Compound  Symmetry  Case  Functional  Remark  Volume per atom [Å3/atom]  experimental value
alpha-aluminum trifluoride  R-3c, #167  -  PBEsol  -  11.2  volume = 10.90 Å³/atom (diffraction)
C2H14F4O5TeZr  P-1  -  HSE06+D3(BJ)  -  9.9  -
AlB2-type ZrB2  P6/mmm  -  LDA  -  9.8  volume = 10.18 Å³/atom (diffraction)
C3H5N9  P-1, #2  (001) biaxial strain, ε = +3%  r2SCAN+D3(BJ)-ATM  -  10.0  unstrained C3H5N9 (P-1): volume = 9.92 Å³/atom (150 K, diffraction)
HfPd6Ag  Amm2, #38  -  PBEsol  doubtful: it relaxed to a cell whose proportions differ from the given one's by over 8%  15.3  -
Ni3PdSn3  Cm, #8  -  MACE-MPA-0 (machine-learned potential)  -  17.0  -
YNiCuZn  R3m, #160  -  CHGNet 0.3.0 (machine-learned potential)  -  17.1  -
VRu7  P-6m2, #187  -  SevenNet-l3i5 (machine-learned potential)  -  13.9  -
Nb2Ir5Al  Pmmm, #47  -  PET-OMat-S (machine-learned potential)  -  15.3  -
XeF2 (xenon difluoride)  I4/mmm, #139  ε_[001] = -1.5%, uniaxial  LDA  -  18.3  -
Zr3AlN  Cmcm  +1% uniaxial strain along [010]  r2SCAN+rVV10  -  17.5  -
Ti3Si  Fm-3m  -  PBEsol  -  15.0  -
C9H5N  P-1, #2  (001) biaxial strain, ε = -0.75%  PET-OMAD-S+D3(BJ) (machine-learned potential)  -  10.3  unstrained C9H5N (P-1): volume = 11.28 Å³/atom (120 K, diffraction)
Hf2In2C  R-3m, #166  (0001) biaxial strain, ε = -1.5%  PET-OMat-S (machine-learned potential)  -  19.2  -
Ni3Sb2  Ibam, #72  (001) biaxial strain, ε = -1%  HSE06  -  15.3  -
Y5CoHg4  P4/mmm  at 2 GPa  PET-OMat-S (machine-learned potential)  -  23.8  -
La4BiAs2Te  Imma, #74  -  PBEsol  -  31.2  -
BaCaCdAs2  Cmc2_1, #36  -  HSE06  -  28.5  -
C8H12O4  P-1  -  PET-OMat-S+D3(BJ) (machine-learned potential)  -  7.9  volume = 8.54 Å³/atom (298 K, diffraction)
ScAlBr6  Fm-3m  -  PET-MAD-S 1.6+D3(BJ) (machine-learned potential)  -  33.6  -
TaW2  Fd-3m, #227  -  MS-B86bl  -  17.1  -
CsKI2O6  Pm, #6  -  PBEsol  -  18.3  -
Co2PtNi4  Imm2, #44  -  SevenNet-l3i5 (machine-learned potential)  -  11.6  -
AuCd4  I4/m  -  r2SCAN+SOC  -  20.0  -
C4Cl3CoO4Pb  R3  -  LDA+U  -  17.6  -
Co2IrNi3Ga2  P-4m2, #115  -  SevenNet-l3i5 (machine-learned potential)  -  12.0  -
NbNiSi  Imm2, #44  -  PBEsol  -  13.3  -
In4AlP4Sb  R3m, #160  -  PBEsol  -  26.0  -
K2MgCl2I2  I4/mmm  at 0.5 GPa  MACE-MPA-0 (machine-learned potential)  -  32.4  -
Cd3Sn2Se2Te3  C2/m, #12  -  PET-OMat-S (machine-learned potential)  -  28.7  -
LuGa2Al2  I4/mmm, #139  (001) biaxial strain, ε = -1%  CHGNet 0.3.0 (machine-learned potential)  -  18.7  -
In4Al2N3Sb3  P3m1  at 1 GPa  r2SCAN+rVV10  -  20.2  -